Calculated properties

* rutile-type MgH2: PBE0@PBE theoretical band gap 5.59 eV
* Mn6IrNiN2 (P4/mmm), at 5 GPa: PBEsol theoretical band gap 0.00 eV
* ScAlO3 (R3m, rhombohedral), -2% uniaxial strain along [11-20]: rev-vdW-DF2 theoretical band gap 3.99 eV
* hexagonal Mg2Ni (P6222), at 5 GPa: PBE theoretical band gap 0.00 eV
* beta-NaS (P63/mmc): GW (G0W0 from PBE) theoretical band gap 2.92 eV
* InAl3O6 (R3): r2SCAN theoretical band gap 4.47 eV
* AgCuI2 (P3m1, trigonal): PBE0+D3(BJ)-ATM theoretical band gap 3.16 eV
* NaLiTaNbO6 (R3), +3% biaxial strain in the (11-20) plane: HSE06@PBE theoretical band gap 4.86 eV
* FeNbTe4 (Pm, monoclinic), -1.5% biaxial strain in the (001) plane: rev-vdW-DF2 theoretical band gap 0.00 eV
* K2AgAlCl6 (Fm-3m, cubic), +1.6% biaxial strain in the (001) plane, other dimensions held: HSE06 theoretical band gap 3.64 eV
* Sc2Se2Te, sheet: HSE03 theoretical band gap 1.07 eV
* VSn2S6 (P-3m1, trigonal), -1.5% uniaxial strain along [0001]: r²SCAN+rVV10 theoretical band gap 0.00 eV
* BaGa2As2 (P21/c, monoclinic), +2.4% biaxial strain in the (001) plane, other dimensions held: PBE+D3(BJ) theoretical band gap 1.04 eV
* ZnSiO3 (Ibam), +0.75% uniaxial strain along [100]: HSE06@PBE theoretical band gap 5.44 eV
* β-GaSe (P63/mmc, hexagonal): HSE06 theoretical band gap 1.75 eV [lab value: band gap 2.0 eV]
* Cs2Ni2Cl3I3 (Cm): PBE theoretical band gap 0.73 eV
* SnSe2, isolated sheet, +2.4% biaxial strain in its plane: HSE06@PBE theoretical band gap 1.47 eV
* CuAl2 (I4/mmm): PBEsol theoretical band gap 0.00 eV [lab value: CuAl2 (CuAl2 type, I4/mcm): band gap 0 eV (a metal, no gap)]
* K3Cl2Br (Immm): PBE theoretical band gap 4.61 eV
* hcp Cu (P63/mmc), +2.25% biaxial strain in the (10-10) plane: PBEsol theoretical band gap 0.00 eV [lab value: unstrained Cu (phase not stated): band gap 0 eV (a metal, no gap)]
* Mg3ZnO4 (C2/m), -2.4% biaxial strain in the (001) plane: PBEsol theoretical band gap 3.45 eV
* SnGe2Te3 (P-3m1, trigonal), +4.5% uniaxial strain along [11-20]: LDA theoretical band gap 0.00 eV
* Mg3As2 (Pn-3m, cubic): PBE0 theoretical band gap 2.17 eV [lab value: Mg3As2 (cubic, Ia-3): band gap 2.6 eV]
* hexagonal Rb3Sb, +1.2% biaxial strain in the (0001) plane: PBEsol (remark: doubtful: the gap is so narrow that the bands may be crossed or inverted) theoretical band gap 0.10 eV [lab value: Rb3Sb (cubic): band gap 1.0 eV (p-type photocathode)]
* Sc3YAl2N6 (Pmm2, orthorhombic): HSE06 theoretical band gap 1.54 eV
* ordered W0.5Mo0.5Ge0.5Si1.5 (Cm, monoclinic): WC theoretical band gap 0.00 eV
* BiTeCl, sheet, -1.6% uniaxial strain along a shortest lattice vector: PBE theoretical band gap 1.82 eV
* Ba2ZnMoO6 (Fm-3m), -1.5% biaxial strain in the (001) plane: HSE06@PBE theoretical band gap 4.06 eV
* Zn4WO7 (F-43m): PBE theoretical band gap 2.70 eV
* GaP (Pa-3, cubic): PBEsol theoretical band gap 0.25 eV [lab value: GaP (F-43m): band gap 2.24 eV (300 K)]
* ordered In0.5Al0.5Se (Cm, monoclinic), +2% uniaxial strain along [100], other dimensions held: PBE theoretical band gap 1.01 eV
* YPb2Ge2 (P-3m1, trigonal): WC theoretical band gap 0.00 eV